{"formula": "V6SiAs", "sg": "Pm-3, cubic", "xc": "r²SCAN", "total magnetic moment per atom [μ_B/atom]": 0.00}
{"formula": "MnBe3", "sg": "Pm-3m", "xc": "GGA-PBEsol", "volume [Å3/atom]": 8.4}
{"formula": "Mn2CoB", "sg": "Pnma, orthorhombic", "xc": "r²SCAN", "volume [Å3/atom]": 10.4}
{"formula": "Re4CN", "sg": "P-6m2, hexagonal", "xc": "r²SCAN, with independent particles", "365 nm k value of the film": 2.64, "film n at 365 nm": 4.20}
{"formula": "β-MnO2", "sg": "P42/mnm", "xc": "harmonic phonons (r²SCAN+U, with PBEsol+U's Born charges)", "lowest q = 0 optical phonon wavenumber at the r2SCAN+U level (negative for an unstable mode) [cm^-1]": 124, "r2SCAN+U wavenumber of the highest optical mode at Γ excluding the non-analytical term [cm^-1]": 800, "lowest phonon frequency at cell-doubling wave vectors (r2SCAN+U, negative if imaginary) [cm^-1]": 158, "largest imaginary phonon frequency (r2SCAN+U, reported as negative, 0 if none) [cm^-1]": 0, "highest lattice vibrational frequency from r2SCAN with a Hubbard U correction [cm^-1]": 813, "average phonon frequency (r2SCAN+U) [cm^-1]": 445, "experiment": "MnO2 (lambda, delithiated spinel, Fd-3m): highest zone-centre phonon = 640 cm⁻¹ (powder, ex situ Raman mapping)"}
{"formula": "Pt3Zn2Ga", "sg": "Pmmm", "case": "(301) surface", "xc": "r²SCAN+rVV10", "E_vac − EF [eV]": 5.04}
{"formula": "GaCrVO4Cl", "sg": "P-1", "xc": "r²SCAN+U", "largest atomic magnetic moment [μB]": 2.38, "μ0M [T]": 0.00, "energy by which FM order is favored over the best competing order [meV per magnetic atom]": -1}
{"formula": "Bi4Sn7Te13", "sg": "P-1, triclinic", "xc": "HSE", "calculated smallest direct band-gap energy Eg,dir [eV]": 0.40}
{"formula": "YZrN2", "sg": "R-3m, rhombohedral", "xc": "r²SCAN", "formation energy per atom [eV per atom]": -1.97}
{"formula": "HgCdP4", "sg": "C2, monoclinic", "xc": "r²SCAN+rVV10", "total magnetic moment per atom [μ_B/atom]": 0.00}
{"formula": "BaLuYTiO6", "sg": "Pc", "xc": "r²SCAN", "crystal density [g/cc]": 6.84, "signed distance to the hull of all other phases (positive above) [meV per atom]": 80, "atomisation energy per atom [eV per atom]": 6.78}
{"formula": "LiMgBN2", "sg": "I-4m2, tetragonal", "xc": "BSE on r²SCAN", "B K-edge XLD [Mb]": 21.20}
{"formula": "ZrTiRu4Ge2", "sg": "P4/mmm, tetragonal", "xc": "HSE", "volume [Å3/atom]": 14.3}
{"formula": "Co3RhSn3Ge3Te6", "sg": "R3", "xc": "Boltzmann equation in r²SCAN", "coherence fraction κC/(κP + κC) at 300 K from r2SCAN BTE calculations [%]": 3.20, "max/min LTC anisotropy at 300 K (DFT-r2SCAN + BTE)": 1.08, "lattice contribution to the thermal conductivity along the least conducting axis at 300 K, calculated by solving the BTE with the r²SCAN functional [W/(m·K)]": 4.88, "average frequency-normalised phonon linewidth at 300 K (Boltzmann transport, r2SCAN) [%]": 0.58, "direction-averaged lattice contribution to the thermal conductivity at 300 K from Boltzmann transport theory at the r2SCAN level [W/(m·K)]": 5.01}
{"formula": "Li2In3Si2Sb", "sg": "Imm2, orthorhombic", "xc": "r²SCAN", "volume [Å3/atom]": 23.9}
{"formula": "Zn2GeTe4", "sg": "I-4", "case": "temperature: 300", "xc": "r²SCAN+rVV10", "κL along c at 300 K (r2SCAN-BTE) [W/(m·K)]": 3.76}
{"formula": "BaNb2O6", "sg": "Pbcn", "xc": "HSE", "calculated smallest direct band-gap energy Eg,dir [eV]": 5.10, "calculated band gap including spin-orbit coupling [eV]": 5.09, "experiment": "BaNb2O6 (C2221): band gap = 3.84 eV (powder, diffuse reflectance), band gap = 3.77 eV (powder, diffuse reflectance)"}
{"formula": "KTaW2Si6N12", "sg": "P-62m", "xc": "r²SCAN", "formation energy per atom [eV per atom]": -1.17}
{"formula": "MgZnF4", "sg": "Cmmm, orthorhombic", "xc": "DD-r²SCANH with spin-orbit coupling", "calculated E_gap [eV]": 11.40}
{"formula": "HgCd3GeTe6", "sg": "P2_1, monoclinic", "xc": "HSE", "volume [Å3/atom]": 35.3}
{"formula": "Bi2SeS2", "sg": "Pnma, orthorhombic", "xc": "strained cells' levels (r²SCAN, without spin-orbit coupling)", "valence-band deformation potential [eV]": 1.4}
{"formula": "CaMgPdSn", "sg": "F-43m", "xc": "r²SCAN+rVV10", "formation energy per atom [eV per atom]": -0.52}
{"formula": "Sr2ZnN2", "sg": "I4/mmm", "case": "temperature: 300", "xc": "Boltzmann equation in PET-MAD, on a structure that the potential relaxed and DFT didn't", "wave-like tunneling fraction of κL at 300 K from the Boltzmann transport equation with a machine learning potential [%]": 3.48, "four-phonon scattering rate normalized to the total rate for heat-carrying phonons at 300 K (BTE with MLP force constants) [%]": 6.6, "cutoff MFP giving half of the total lattice thermal conductivity at 300 K by the BTE with a machine-learned force field [nm]": 17.3, "a-axis lattice thermal conductivity at 300 K (BTE, machine-learned potential) [W/(m·K)]": 5.44, "κL along b at 300 K (BTE, MLIP) [W/(m·K)]": 5.44, "lattice contribution to the c-axis thermal conductivity at 300 K from Boltzmann transport theory with a machine learning potential (MLP) [W/(m·K)]": 6.16}
{"formula": "Al", "sg": "Fm-3m, cubic", "xc": "r²SCAN", "total magnetic moment per atom [μ_B/atom]": 0.00}